Computed values

crystal	space group	system	functional	volume [Å³/atom]	measured
Ba₃Ge₄	#71	P = 4.5 GPa	r²SCAN	27.8	Ba3Ge4 (Cmmm) at ambient pressure: volume = 31.12 Å³/atom (diffraction)
Pt₄Zn₃Al	#139	-	SevenNet-0 (machine-learned potential)	14.8	-